Formula & Space group & Case & Functional & Remark & Result & experimental value \\
\hline
Ba$_{2}$UMnS$_{4}$O$_{2}$ & I4/mmm & - & optB88-vdW+U & - & magnetization M 0.50 μ_B/atom & - \\
TiNbMoGa & P4mm & neutral Nb-on-Ti antisite, 32-atom cell, from the pure elements & r²SCAN & - & ΔE$_{f}$ 0.48 eV & - \\
Ca3Ni6Cu2Al & C2/m & neutral Cu vacancy, 36-atom cell & LDA & - & D(E) averaged from about 0.4 eV below to about 0.4 eV above E$_{F}$ 0.671 states/eV per atom & - \\
Ti8Al2CN5 & P-3m1 & Zn substituting for Al, 25% Zn & HSE06 & - & D(E) averaged from about 0.4 eV below to about 0.4 eV above E$_{F}$ 0.278 states/eV per atom & - \\
LaCu$_{2}$InO$_{4}$ & P-3m1 & neutral Cu antisite on the La site (CuLa), 32-atom supercell & r²SCAN & - & net μ$_{spin}$ per cell 2 Bohr magnetons; maximum atom-resolved spin moment 0.800 Bohr magnetons & - \\
Sr$_{3}$ScCrO$_{6}$ & R-3c & - & rigid-ion Morse (force field) & not the ground state & G$_{H}$ 54.38 GPa; Young's modulus (Voigt–Reuss–Hill average) 138.0 GPa; elastic tensor component C$_{11}$ 164.4 GPa; elastic tensor component C$_{12}$ 65.23 GPa; elastic tensor component C$_{13}$ 44.91 GPa; elastic tensor component C$_{33}$ 268.4 GPa & - \\
Ir$_{12}$Co$_{2}$Ni & I4/m & - & PET-OMat-S (machine-learned potential) & - & incompressibility 295 GPa & - \\
zinc-blende BeSe & F-43m & Fe replacing Be (FeBe), on 1 of 27 sublattice sites & HSE06 & - & net μ$_{spin}$ per cell 4 Bohr magnetons; maximum atom-resolved spin moment 3.499 Bohr magnetons & - \\
y-Y$_{2}$Si$_{2}$O$_{7}$ & - & Fe replacing Si (FeSi) (site 1 of 2), on 1 of 8 sublattice sites & r²SCAN & - & net μ$_{spin}$ per cell 4 Bohr magnetons; maximum atom-resolved spin moment 2.958 Bohr magnetons & - \\
Ca2NiAuN & P4/mmm & neutral Au-on-Ni antisite, 30-atom cell & r²SCAN & - & D(E) averaged from about 0.4 eV below to about 0.4 eV above E$_{F}$ 0.472 states/eV per atom & - \\
SnGeTe$_{3}$ & Ima2 & (010) surface plane, thickness t = 12.6 Å & r²SCAN & doubtful & D(E) averaged from about 0.2 eV below to about 0.2 eV above E$_{F}$ 0.281 states/eV per atom & - \\
La$_{8}$Si$_{5}$As & I-4 & neutral La vacancy (VLa) (site 2 of 2), 28 atoms per supercell, pure elements as reference & PBEsol & - & ΔE$_{f}$ 3.04 eV & - \\
Bi2Te3-type In2Te3 & R-3m & sheet, 1 layer & rev-vdW-DF2 & - & D(E) averaged from about 0.2 eV below to about 0.2 eV above E$_{F}$ 0.466 states/eV per atom & - \\
ordered Ba$_{0.5}$Sr$_{0.5}$MgBi$_{2}$ & I4mm & (100) surface plane, thickness t = 11.6 Å & PBEsol+D3(BJ) & doubtful: it includes the strain energy of another functional's geometry & specific surface energy 1.03 J m-2 & - \\
V$_{2}$TaNb$_{2}$C$_{5}$ & C2/m & - & rev-vdW-DF2 & - & D(E) averaged from about 0.2 eV below to about 0.2 eV above E$_{F}$ 0.359 states/eV per atom & - \\
Ti4AuInC2 & P-6m2 & Pb substituting for In, 1 in 4 & r²SCAN & - & a-axis lattice constant 3.108 Å; cell length c 13.85 Å; average distance from the dopant site to its 12 nearest neighbors 3.066 Å; relative variation of the volume per atom 0.397 % & - \\
Ba$_{2}$InO$_{3}$F & P4/nmm & (100) surface plane, thickness t = 4.2 Å & optPBE-vdW & - & calculated bandgap energy 1.67 eV & bulk Ba2InO3F (P4/nmm): band gap = 4.28 eV (powder, diffuse reflectance) \\
TiPd$_{4}$Ni$_{3}$Ge$_{4}$ & P-42m & (001) surface plane, thickness t = 12.8 Å & MACE-MPA-0 (machine-learned potential) & - & specific surface energy 0.88 J m-2 & - \\
BiSbTe$_{3}$ & - & 2D form & WC & - & ionization potential (IP) 5.16 eV & - \\
MnCo$_{2}$Bi$_{3}$S$_{6}$ & C2/m & - & r²SCAN & doubtful & mean atomic volume 20.6 Å3/atom & - \\
ordered Mg$_{0.125}$Cd$_{0.75}$Zn$_{0.125}$Se & P-42m & Sb replacing Se (SbSe) (next to 3 Cd and 1 Mg), on 1 of 16 sublattice sites & LDA & doubtful & net μ$_{spin}$ per cell 0.327 Bohr magnetons; maximum atom-resolved spin moment 0.181 Bohr magnetons & - \\
Ba2CaRuO6 & Fm-3m & (110) surface, 11.7 Å film & HSE06 & not the ground state & maximum atom-resolved spin moment 1.754 Bohr magnetons & - \\
CrAlF$_{6}$ & R-3 & (11-20) surface plane, thickness t = 5.0 Å & HSE06 & - & CBM depth below vacuum 5.78 eV & - \\
CaTl$_{3}$ & Pm-3m & - & HISS & - & D(E) averaged from about 0.2 eV below to about 0.2 eV above E$_{F}$ 0.463 states/eV per atom; average Fermi velocity 10.59 10⁵ m/s & - \\
CrGaF$_{4}$ & C2/c & Zn replacing Ga (ZnGa), on 1 of 6 sublattice sites & HISS & - & calculated widest gap in the density of states around E$_{F}$ 1.980 eV; calculated energy of the lowest unoccupied state relative to the highest occupied state 0.586 eV; net μ$_{spin}$ per cell 19 Bohr magnetons; maximum atom-resolved spin moment 3.082 Bohr magnetons & - \\
FeCo$_{2}$Al$_{8}$ & Immm & (001) surface plane, thickness t = 5.3 Å & PBEsol & not the ground state & specific surface energy 1.93 J m-2 & - \\
Pb2Sn4S3Se3 & P2/m & (110) surface, 3.6 Å film & vdW-DF2 & doubtful: it includes the strain energy of another functional's geometry & specific surface energy 0.38 J m-2 & - \\
CaSnO3 & Cmcm & - & r²SCAN & - & calculated bandgap energy 3.33 eV & CaSnO3 (orthorhombic perovskite, Pnma): band gap = 4.4 eV \\
GeSe & Imm2 & - & HSE06 & - & mean atomic volume 26.0 Å3/atom & GeSe (Pnma): volume = 22.91 Å³/atom (diffraction) \\
Co$_{3}$Al$_{2}$B$_{2}$ & Cmmm & (100) surface plane, thickness t = 7.3 Å & BEEF-vdW & - & D(E) averaged from about 0.2 eV below to about 0.2 eV above E$_{F}$ 0.696 states/eV per atom; DOS spin polarization near E$_{F}$ -18.59 %; maximum atom-resolved spin moment 1.208 Bohr magnetons & - \\
Sc$_{2}$HfPd$_{3}$Ge$_{3}$ & Amm2 & - & rev-vdW-DF2 & - & D(E) averaged from about 0.2 eV below to about 0.2 eV above E$_{F}$ 0.634 states/eV per atom & - \\
1T-PdSe$_{2}$ & - & 2D form, 3-layer & HSE06+D3(BJ) & - & vacuum work function 5.16 eV & PdSe2 (puckered pentagonal layered, Pbca): work function = 4.88 eV (film, 20 layers, Kelvin probe force microscopy) \\